Q: What does PBE give for the (001) facet of Ta2NbC3 (space group I4/mmm) (13.5 Å slab)?
A: The mean NN distance is 2.185 Å, the separation of the film's two opposite outermost atomic planes is 11.35 Å and the shortest interatomic distance is 2.078 Å.

Q: What does PBEsol give for B substituting for C (next to 3 Mo and 3 Ti) in TiMo3Al2C2 (space group P3m1) (1 in 8)?
A: The N(E) within ~0.4 eV of E_F is 0.458 states/eV per atom.

Task: estimate the PBEsol result for ordered Ge2Sn0.5Si0.5N4 (space group Pm).
Answer: E_mix (ref. Ge2SiN4 and Ge2SnN4, both Pm) 28.53 meV/atom

Task: estimate the PET-OMAD-S+D3(BJ) (machine-learned potential) result for AsI3 (space group R-3).
Answer: Voigt–Reuss–Hill shear modulus 13.07 GPa, Hill Young's modulus E_H 32.56 GPa, elastic constant C11 45.77 GPa, elastic constant C12 11.15 GPa, elastic constant C13 11.38 GPa and elastic constant C33 34.20 GPa

Task: estimate the WC result for the (110) surface of Ti2PtAu (space group P4/mmm) (8.0 Å film).
Answer: computed band gap 0.0 eV

Task: estimate the LDA result for a silicon dopant on an antimony site (SiSb) (next to 1 Al and 3 In) in ordered In0.4Al0.6Sb0.4As0.6 (space group Cm) (1 of 6 replaced) (remark: doubtful: the moment doesn't fit the electron count, so bands are partly filled on this k-mesh).
Answer: net spin magnetization integrated over the cell 0.555 μ_B and largest on-site spin moment 0.131 μ_B

Q: What does PBEsol give for the (010) facet of B27-TiB (4.6 Å slab)?
A: The surface energy per unit area is 3.5 J/m^2.

Q: What does PBEsol give for the (100) surface of YTaO4 (space group P21) (5.1 Å film)?
A: The mean NN distance is 1.965 Å, the separation of the film's two opposite outermost atomic planes is 4.389 Å and the shortest interatomic distance is 1.837 Å.

Task: estimate the LDA result for a sheet of WSSe (space group R3m) (5 layers) (remark: doubtful).
Answer: work function Φ 3.5 eV

Q: What does WC give for RbCdF3 (space group Pm-3m)?
A: The cell volume per atom is 17 Å³/atom.

Task: estimate the PBEsol result for Ta substituting for Nb in a sheet of NbReS4 (16.7% Ta).
Answer: CBM depth below vacuum 4.4 eV

Q: What does PBE give for an arsenic dopant on a sulfur site (AsS) (next to 3 W) in ordered Mo0.5W0.5S2 (space group P-6m2) (1 of 16 replaced)?
A: The computed widest band gap in the vicinity of the Fermi level is 0.431 eV and the computed ε(lowest unoccupied) − ε(highest occupied) is 0.000 eV.
Measurements on undoped Mo0.5W0.5S2 (alloy, P63/mmc) find a band gap of 1.4 eV (photoluminescence at ambient conditions).

Q: What does LDA give for a (111) surface slab of Cu (thickness of about 10 Å, with substitution of the outermost Cu by Sb)?
A: The N(E) within ~0.2 eV of E_F is 0.325 states/eV per atom.

Q: What does PBE give for the (0001) facet of corundum-type Rh2O3 (9.3 Å slab)?
A: The surface energy per unit area is 1.2 J/m^2.

Q: What does r2SCAN give for the (110) surface of fluorite-type PtAl2 (space group Fm-3m) (10.4 Å film)?
A: The mean NN distance is 2.508 Å, the separation of the film's two opposite outermost atomic planes is 8.180 Å and the shortest interatomic distance is 2.491 Å.

Task: estimate the AM05 result for the (110) facet of SrAg2 (space group Imma) (8.2 Å slab).
Answer: work function Φ 2.7 eV